| compound | space group | case | theory | remark | result | lab value |
|---|---|---|---|---|---|---|
| VLu2PO8 | I-4m2 | - | LDA | - | GH 66.28 GPa; Young's modulus (Voigt–Reuss–Hill average) 175.6 GPa; maximum phonon frequency at Γ (simulation cell) 1051 cm-1; alloy formation enthalpy from the I41/amd parent compounds LuPO4 and LuVO4 5.142 meV/atom; Poisson's ratio (Hill) 0.324; longitudinal acoustic velocity (polycrystalline average) 6.201 km/s | - |
| Ga3AlP4 | P-43m | - | PET-OMAD-S (machine-learned potential) | - | GH 44.45 GPa; Young's modulus (Voigt–Reuss–Hill average) 112.4 GPa; maximum phonon frequency at Γ (simulation cell) 420.0 cm-1; alloy formation enthalpy from the F-43m parent compounds GaP and AlP 2.855 meV/atom; Poisson's ratio (Hill) 0.265; theoretical Vickers hardness (Hv, empirical model) 6.711 GPa | - |
| Al4P3As | P-4m2 | - | GFN1-xTB (tight binding) | - | GH 35.17 GPa; Young's modulus (Voigt–Reuss–Hill average) 90.32 GPa; C11 124.2 GPa; C12 31.04 GPa; C13 54.09 GPa; C33 100.4 GPa | - |
| zinc-blende GaN | - | - | PBEsol | - | GH 106.4 GPa; Young's modulus (Voigt–Reuss–Hill average) 268.5 GPa; C11 270.1 GPa; C12 146.8 GPa; C44 153.3 GPa; maximum phonon frequency at Γ (simulation cell) 667.8 cm-1 | C11 = 285 GPa (4.7 K, picosecond acoustics); GaN (F-43m): Young's modulus = 293 GPa (film, Berkovich nanoindentation), C12 = 149 GPa (film, 515 nm, 295 K, surface Brillouin scattering), C44 = 157.7 GPa (film, 515 nm, 295 K, surface Brillouin scattering); GaN (P63mc): shear modulus = 120 GPa (isotropic average) |
| LiH | Fm-3m | - | LDA | - | GH 49.04 GPa; Young's modulus (Voigt–Reuss–Hill average) 104.9 GPa; C11 101.4 GPa; C12 10.23 GPa; C44 51.49 GPa | shear modulus = 35.6 GPa (powder, ultrasonic pulse-echo), Young's modulus = 78.1 GPa (polycrystal, 298 K, 6Li isotope, ultrasound), C11 = 66.8 GPa (single crystal, 298 K, 7Li isotope, adiabatic), C12 = 14.85 GPa (single crystal, 298 K, natural Li isotopes, adiabatic), C44 = 45.9 GPa (single crystal, 298 K, 7Li isotope, adiabatic) |
| KH | Fm-3m | - | PBE | - | GH 10.62 GPa; Young's modulus (Voigt–Reuss–Hill average) 25.40 GPa; C11 28.69 GPa; C12 6.52 GPa; C44 10.32 GPa | - |
| PdRuHfSi2 | I-4m2 | - | PET-OMAD-S (machine-learned potential) | - | GH 92.21 GPa; Young's modulus (Voigt–Reuss–Hill average) 237.7 GPa; C11 274.3 GPa; C12 156.3 GPa; C13 121.9 GPa; C33 341.7 GPa | - |
| Li4IBr3 | Pm-3m | - | PET-OMAD-S (machine-learned potential) | - | GH 17.32 GPa; Young's modulus (Voigt–Reuss–Hill average) 43.15 GPa; maximum phonon frequency at Γ (simulation cell) 298.8 cm-1; alloy formation enthalpy from the Fm-3m parent compounds LiBr and LiI 21.38 meV/atom; Poisson's ratio (Hill) 0.245; longitudinal acoustic velocity (polycrystalline average) 3.669 km/s | - |
| CuRuTa2 | P4mm | - | PET-OMAD-S (machine-learned potential) | - | GH 73.90 GPa; Young's modulus (Voigt–Reuss–Hill average) 199.2 GPa; C11 267.2 GPa; C12 214.7 GPa; C13 172.8 GPa; C33 308.0 GPa | - |
| TaW7 | Im-3m | - | PET-OMAD-S (machine-learned potential) | - | GH 111.8 GPa; Young's modulus (Voigt–Reuss–Hill average) 296.0 GPa; C11 420.6 GPa; C12 209.3 GPa; C44 116.2 GPa; maximum phonon frequency at Γ (simulation cell) 214.4 cm-1 | - |
| antifluorite Na2Te | - | uniaxial strain ∥ [001]: -3% | PBEsol | - | GH 11.41 GPa; Young's modulus (Voigt–Reuss–Hill average) 29.05 GPa; strain energy per atom 2.417 meV/atom; uniaxial stress σ (positive in tension) -0.802 GPa; Poisson's ratio (Hill) 0.273 | - |
| CrB-type ScSi | - | - | PET-OMAD-S (machine-learned potential) | - | GH 69.78 GPa; Young's modulus (Voigt–Reuss–Hill average) 170.7 GPa; Poisson's ratio (Hill) 0.223; longitudinal acoustic velocity (polycrystalline average) 7.542 km/s; aggregate shear-wave velocity VS 4.503 km/s; Debye temperature ΘD from the average sound velocity 570.2 K | - |
| CuY | R-3m | - | PET-OMAD-S (machine-learned potential) | - | GH 33.72 GPa; Young's modulus (Voigt–Reuss–Hill average) 87.59 GPa; C11 119.2 GPa; C12 50.45 GPa; C13 47.94 GPa; C33 121.8 GPa | - |
| tetragonal GeO2 | - | (001) plane strained biaxially by -0.75% | PBEsol | - | GH 133.8 GPa; Young's modulus (Voigt–Reuss–Hill average) 339.2 GPa; C11 308.9 GPa; C12 193.8 GPa; C13 176.6 GPa | unstrained GeO2 (P42/mnm): C13 = 187.4 GPa (single crystal, ultrasonics); unstrained GeO2 (rutile structure, P42/mnm): shear modulus = 150.8 GPa (298 K, isotropic average), C11 = 337.2 GPa (298 K), C12 = 188.2 GPa (298 K); unstrained GeO2 (tetragonal, P42/mnm): Young's modulus = 378 GPa (isotropic average) |
| TlMgLi2 | Fm-3m | - | PET-OMAD-S (machine-learned potential) | - | GH 18.60 GPa; Young's modulus (Voigt–Reuss–Hill average) 46.54 GPa; C11 39.55 GPa; C12 26.94 GPa; C44 36.90 GPa; Poisson's ratio (Hill) 0.251 | - |
| CsCl-type CsBr | Pm-3m | - | PBEsol | - | GH 9.50 GPa; Young's modulus (Voigt–Reuss–Hill average) 23.76 GPa; C11 31.13 GPa; C12 8.20 GPa; C44 8.38 GPa; Poisson's ratio (Hill) 0.250 | shear modulus = 8.8 GPa (cubic, 293 K, polycrystal average from single-crystal data), Young's modulus = 22 GPa, C11 = 30.63 GPa (CsCl type, single crystal, 298 K, adiabatic), C12 = 7.8 GPa (single crystal, 298 K, adiabatic), C44 = 7.5 GPa (CsCl structure, single crystal, 298 K, adiabatic, ultrasonic), Poisson's ratio = 0.27 |
| Al2GaN3 | P3m1 | - | PBEsol | - | GH 114.3 GPa; Young's modulus (Voigt–Reuss–Hill average) 287.5 GPa; C11 389.4 GPa; C12 120.0 GPa; C13 84.11 GPa | - |
| Pb | Fm-3m | at 4 gigapascals | PET-OMAD-S (machine-learned potential) | - | GH 11.47 GPa; Young's modulus (Voigt–Reuss–Hill average) 32.37 GPa; C11 67.08 GPa; C12 57.25 GPa; C44 19.99 GPa; Poisson's ratio (Hill) 0.411 | Pb (Fm-3m) at ambient pressure: Young's modulus = 16 GPa, C11 = 49.53 GPa (single crystal, 300 K), C44 = 14.9 GPa (single crystal), Poisson's ratio = 0.43 (approximate); Pb (fcc, Fm-3m) at ambient pressure: shear modulus = 5.39 GPa, C12 = 40.9 GPa (single crystal, 298 K) |
| KRh2P2 | I4/mmm | - | PET-OMAD-S (machine-learned potential) | - | GH 36.87 GPa; Young's modulus (Voigt–Reuss–Hill average) 90.36 GPa; C11 147.5 GPa; C12 70.46 GPa; C13 23.76 GPa; C33 51.99 GPa | - |
| ZnSr2N2 | I4/mmm | - | PET-OMAD-S (machine-learned potential) | - | GH 37.05 GPa; Young's modulus (Voigt–Reuss–Hill average) 94.56 GPa; maximum phonon frequency at Γ (simulation cell) 664.1 cm-1; Poisson's ratio (Hill) 0.276; longitudinal acoustic velocity (polycrystalline average) 4.987 km/s; aggregate shear-wave velocity VS 2.773 km/s | - |
| Be | P63/mmc | - | PBEsol | - | GH 158.4 GPa; Young's modulus (Voigt–Reuss–Hill average) 333.6 GPa; C11 317.8 GPa; C12 31.41 GPa; C13 10.43 GPa; C33 380.2 GPa | shear modulus = 143 GPa (hcp), Young's modulus = 290 GPa (293 K), C11 = 299.4 GPa (hexagonal, single crystal, 75 K), C12 = 26.7 GPa (single crystal, 298 K, adiabatic), C13 = 14 GPa (single crystal, 298 K, adiabatic), C33 = 336 GPa (hcp, single crystal, 298 K) |
| PtTa2W | P4/mmm | - | EAM (force field) | doubtful: it relaxed to a cell whose proportions differ from the given one's by over 8% | GH 70.52 GPa; Young's modulus (Voigt–Reuss–Hill average) 190.0 GPa; C11 334.3 GPa; C12 131.2 GPa; C13 170.1 GPa; C33 254.1 GPa | - |
| Ni3Ti2S2 | R-3m | - | PET-OMat-S (machine-learned potential) | - | GH 50.55 GPa; Young's modulus (Voigt–Reuss–Hill average) 134.4 GPa; C11 181.6 GPa; C12 86.87 GPa; C13 102.0 GPa; C33 259.3 GPa | - |
| L21 InCu2Zr | - | - | PET-OMAD-S (machine-learned potential) | - | GH 46.66 GPa; Young's modulus (Voigt–Reuss–Hill average) 123.9 GPa; C11 157.1 GPa; C12 101.0 GPa; C44 65.62 GPa; Poisson's ratio (Hill) 0.328 | - |